Computed values

Within DFT (PBEsol), Y3PSb2 (space group I4/mmm) is found to have a lowest ω_opt(Γ) (< 0 if imaginary) of 56.10 cm⁻¹.
Within DFT (r2SCAN), a Sc-for-Nb substitution in NbMo7 (space group R-3m) (substituted fraction x = 1/4) is found to have a unit-cell edge length a of 8.958 Å, a cell length c of 10.99 Å, an avg. dopant–NN distance (8 neighbors) of 2.791 Å and a relative change in volume per atom of 0.162 %.
Hg4ZnSe2Te3 (space group R3m) was studied in DFT (LDA) (remark: doubtful: it includes the strain energy of another functional's geometry), where its heat of formation equals -0.19 eV/atom.
Within DFT (PBEsol), a slab model of the (110) surface of nickel selenide (thickness of about 9 Å, with substitution of the outermost Se by S) is found to have a density of states N(E) averaged over approximately EF ± 0.2 eV of 0.909 states/eV per atom.
Cd at a substitutional site in cobalt (space group Fm-3m) (substituted fraction x = 1/27) was studied in DFT (r2SCAN), where its unit-cell edge length a equals 3.546 Å, its avg. dopant–NN distance (12 neighbors) equals 2.582 Å and its relative change in volume per atom equals 2.716 %.
Within DFT (LDA), the (100) face of KGeNO (space group Pca21) (8.6 Å thick film) is found to have a calculated minimum direct energy gap of 2.150 eV.
Within r2SCAN+rVV10, the (010) face of V9Ir (space group C2/m) (6.3 Å thick film) is found to have a work function φ of 4.95 eV.
The (11-20) surface of ScAl2 (space group P6/mmm) (11.1 Å film) was studied in DFT (PBEsol), where its surface energy γ equals 1.40 J m-2.
The (010) face of CsTlCu2Cl4 (space group I222) (11.9 Å thick film) was studied in DFT (PBEsol), where its electron affinity equals 2.54 eV.
The (10-10) face of YPd2Si (space group P63/mmc) (11.0 Å thick film) was studied in hybrid DFT (HSE06), where its work function φ equals 3.41 eV.
BaBiBO4 (space group C2/m) was studied in r2SCAN+D3(BJ)-ATM, where its volume per atom equals 15.4 A^3/atom.
PbHgSSe (space group P3m1) was studied in DFT (PBEsol), where its bulk modulus K equals 49 GPa.
Within hybrid DFT (HSE06), Co2PdPtNi5 (space group Cm) (remark: doubtful: the cell isn't fully relaxed) is found to have a volume per atom of 12.6 A^3/atom.
A neutral O vacancy (site 3 of 4) in MgZn6O7 (space group Imm2) (relative to the pure elements, supercell of 28 atoms) was studied in DFT (LDA) (remark: doubtful: it includes the strain energy of another functional's geometry), where its formation energy equals 4.34 eV.
Within r2SCAN+D3(BJ), a Bi-for-W substitution (site 3 of 3) in TaW3S4Se4 (space group Pm) (substituted fraction x = 1/6) is found to have a density of states N(E) averaged over approximately EF ± 0.4 eV of 0.380 states/eV per atom.
Y2SiS (space group I41/amd) was studied in r2SCAN+SOC, where its density of states N(E) averaged over approximately EF ± 0.4 eV equals 0.196 states/eV per atom.
A neutral Zn-on-Mg antisite in MgHgZn2Te4 (space group R3m) (32-atom cell) was studied in DFT (PBEsol), where its calculated maximum bandgap in the neighbourhood of the Fermi energy equals 0.413 eV and its calculated ε(lowest unoccupied) − ε(highest occupied) equals 0.413 eV.
Hf substituting for Ta (site 4 of 4) in Ta4Cr2C3 (space group P3m1) (1 in 16) was studied in DFT (r2SCAN), where its density of states N(E) averaged over approximately EF ± 0.4 eV equals 0.423 states/eV per atom.
Au substituting for Cu (next to 5 In and 9 Ni) in Ni5Cu3In4 (space group P3m1) (1 in 9) was studied in DFT (r2SCAN), where its substitution energy E_sub equals 0.18 eV.
Within DFT (r2SCAN), Sb substituting for Te (next to 2 In, 1 La and 3 Sr) in Sr2LaInTe4 (space group P2/m) (1 in 16) is found to have a unit-cell edge length a of 8.037 Å, a b-axis lattice constant of 4.689 Å, a cell length c of 8.279 Å, an avg. dopant–NN distance (6 neighbors) of 3.231 Å and a relative change in volume per atom of -0.899 %.
The (10-11) face of Li3In2 (space group R-3m) (11.7 Å thick film) was studied in DFT (PBEsol), where its mean NN distance equals 2.854 Å, its film thickness t from the outermost nuclear positions equals 11.50 Å and its shortest interatomic distance equals 2.782 Å.
Within DFT (r2SCAN), an Ag-for-Hg substitution in Mg2HgSe3 (space group Cc) (substituted fraction x = 1/6) is found to have a unit-cell edge length a of 7.364 Å, a b-axis lattice constant of 12.76 Å, a cell length c of 7.376 Å, an avg. dopant–NN distance (4 neighbors) of 2.636 Å and a relative change in volume per atom of -0.476 %.
A neutral Co vacancy in SrCoRuGe2 (space group I-4m2) (relative to the pure elements, supercell of 25 atoms) was studied in BEEF-vdW (remark: doubtful: it includes the strain energy of another functional's geometry), where its formation energy equals 1.19 eV.
The (110) face of BaRuCoO5 (space group C2/c) (10.4 Å thick film) was studied in DFT (r2SCAN) (remark: doubtful), where its surface energy γ equals 0.63 J m-2.
Within DFT (r2SCAN), Heusler TiCo2Si is found to have a heat of formation of -0.70 eV/atom. As measured, it has a formation enthalpy of -245 kJ/mol, or -0.636 eV per atom (give or take 0.018, at 298 K, by direct synthesis calorimetry).
A Ni-for-Mo substitution in rhombohedral molybdenum diboride (substituted fraction x = 1/8) was studied in DFT (PBEsol), where its substitution energy E_sub equals 2.22 eV.
Within DFT (LDA), the (110) surface of AgCu2Al (space group P4mm) (10.9 Å film) (remark: doubtful: it includes the strain energy of another functional's geometry) is found to have a surface energy γ of 1.40 J m-2.
The (110) face of Fr2NaInF6 (space group Fm-3m) (12.7 Å thick film) was studied in hybrid DFT (HSE06), where its calculated minimum direct energy gap equals 6.791 eV.
A neutral P vacancy (site 2 of 4) in Ga3Al3P4As2 (space group Cm) (36-atom host supercell) was studied in hybrid DFT (HSE06) (remark: doubtful: a missing or small moment may come from starting with too little spin, or none), where its calculated maximum bandgap in the neighbourhood of the Fermi energy equals 0.994 eV, its calculated ε(lowest unoccupied) − ε(highest occupied) equals 0.000 eV, its total spin moment ms of the cell equals 0.000 Bohr magnetons and its max. atomic spin moment ms equals 0.000 Bohr magnetons.
Within HISS, Mn3Ga2Al2 (space group C2/m) is found to have a density of states N(E) averaged over approximately EF ± 0.2 eV of 0.323 states/eV per atom, a degree of spin polarisation around EF of -24.99 % and a max. atomic spin moment ms of 3.953 Bohr magnetons.
Within BEEF-vdW, the (110) surface of Fr2Ni3Te4 (space group Fmmm) (8.6 Å film) (remark: doubtful: it includes the strain energy of another functional's geometry) is found to have a surface energy γ of 0.50 J m-2.
Ni substituting for Li (site 2 of 2) in Cs2Li3GaO4 (space group Ibam) (1 in 12) was studied in vdW-DF-cx, where its calculated maximum bandgap in the neighbourhood of the Fermi energy equals 0.612 eV and its calculated ε(lowest unoccupied) − ε(highest occupied) equals 0.612 eV.